{"compound": "MnAsPO6", "space_group": "P312", "method": "PBE", "remark": "doubtful: it includes the strain energy of another functional's geometry", "energy relative to the composition-weighted average of MnP₂O₆ and MnAs₂O₆ in their P3̄1m forms [meV atom⁻¹]": 14.34}
{"compound": "Ni3Zn2O8", "space_group": "P63mc", "system": "neutral Zn interstitial, 26-atom cell", "method": "WC", "remark": "doubtful: the moment doesn't fit the electron count, so bands are partly filled on this k-mesh", "net magnetic moment of the simulation cell (spin only) [μB]": 1.883, "largest local spin magnetic moment μ_spin [μB]": 0.609}
{"compound": "TaTiB4", "space_group": "P6/mmm", "system": "neutral Ta vacancy, 24-atom cell", "method": "PBEsol", "DOS near E_F (about ±0.4 eV) [states/eV per atom]": 0.162}
{"compound": "CoAl", "system": "thin (001)-oriented layer, approximately 12 Å thick, indexed in the unit cell of the ordered structure", "method": "RPBE", "DOS near E_F (about ±0.2 eV) [states/eV per atom]": 0.858, "spin polarization near the Fermi level [%]": -28.24, "largest local spin magnetic moment μ_spin [μB]": 0.683}
{"compound": "rutile-type RhO₂", "method": "PBE", "V/N [A^3/atom]": 10.7}
{"compound": "AlAs", "system": "thin (001)-oriented layer, thickness ≈ 8 Å", "method": "PBE", "cell length a [Å]": 3.750, "mean distance to the closest neighbouring atom [Å]": 2.597, "geometric thickness (center to center of the outermost atoms) [Å]": 5.505}
{"compound": "Lu₂Si₂O₇", "space_group": "C2/m", "measured": "optical gap 7.15 eV (10 K, exciton peak in synchrotron VUV luminescence excitation)", "method": "PBE", "calculated VBM–CBM gap [eV]": 4.85}
{"compound": "WSSe", "space_group": "R3m", "system": "freestanding sheet, 2 ML", "method": "LDA", "remark": "doubtful", "VBM depth below vacuum [eV]": 4.75}
{"compound": "CoCl2", "system": "sheet", "method": "PW91", "largest local spin magnetic moment μ_spin [μB]": 2.539}
{"compound": "TiSiO₄", "space_group": "Pmn2₁", "method": "r2SCAN", "remark": "doubtful: it includes the strain energy of another functional's geometry", "heat of formation [eV per atom]": -3.06}
{"compound": "CsRbSnI6", "space_group": "F-43m", "system": "neutral Cs-on-Rb antisite, 36-atom cell, from the pure elements", "method": "MACE-MPA-0+D3(BJ) (machine-learned potential)", "ΔE_f [eV]": -0.26}
{"compound": "PtNi3GeSi", "space_group": "P3m1", "system": "Pd substituting for Pt (10-fold site), 16.7% Pd", "method": "r2SCAN", "DOS near E_F (about ±0.4 eV) [states/eV per atom]": 0.454}
{"compound": "auricupride (Cu₃Au)", "system": "neutral antisite Cu on the Au sublattice, 32-site supercell", "method": "r2SCAN", "average outward movement of the atoms coordinating the defect site [Å]": -0.060, "maximum host-atom displacement [Å]": 0.060}
{"compound": "hexagonal diamond Sn(0001) surface", "system": "11.6 Å thick hydrogen-passivated film", "method": "PBE", "remark": "doubtful", "DOS near E_F (about ±0.2 eV) [states/eV per atom]": 0.028}
{"compound": "LiAgF₂", "space_group": "P4/mmm", "method": "PBE", "energy relative to the composition-weighted average of AgF and LiF in their Pm3̄m forms [meV atom⁻¹]": 129.5}
{"compound": "GeSi₂(100) surface", "space_group": "C2/m", "system": "11.8 Å thick hydrogen-passivated film", "method": "optB86b-vdW", "remark": "doubtful: it includes the strain energy of another functional's geometry", "excess energy per unit surface area vs. the bulk and free H₂ molecules [J m-2]": 0.425}
{"compound": "Ru2CoPtAl4", "space_group": "P4/mmm", "system": "(110) surface, 4.2 Å film", "method": "PBEsol", "magnetic moment [μB/atom]": 0.16}
{"compound": "4H hexagonal Ag", "system": "substitutional Pt dopant (site 1 of 2), dopant: Pt, 2.78%", "method": "PBE", "cell length a [Å]": 2.933, "lattice constant c [Å]": 9.544, "mean dopant-site bond length (CN = 12) [Å]": 2.909, "ΔV_atom/V_atom [%]": -0.372}
{"compound": "Li₃AlGa₂S₆", "space_group": "C2", "system": "freestanding sheet, number of layers: 1", "method": "r²SCAN+D3(BJ)-ATM", "CBM depth below vacuum [eV]": 4.06}
{"compound": "Ca₁₂N₄AsP₃", "space_group": "Pm", "method": "rev-vdW-DF2", "calculated VBM–CBM gap [eV]": 1.06}
{"compound": "zinc blende SiGe(110) surface", "system": "5.9 Å thick hydrogen-passivated film", "method": "HSE06", "calculated minimum direct band gap [eV]": 2.295}
{"compound": "TaNbSb₂", "space_group": "Imm2", "method": "MS2", "calculated VBM–CBM gap [eV]": 0.00}
{"compound": "Fe₂SbAsS₂", "space_group": "P2₁", "method": "PET-OMat-S (machine-learned potential)", "aggregate shear-wave velocity V_S [km/s]": 3.801, "Debye temperature (elastic) [K]": 502.4}
{"compound": "MgCu4Sn", "space_group": "F-43m", "system": "Zn substituting for Cu, 1 in 16", "method": "PET-OMAD-S (machine-learned potential)", "ΔE_sub [eV]": -0.16}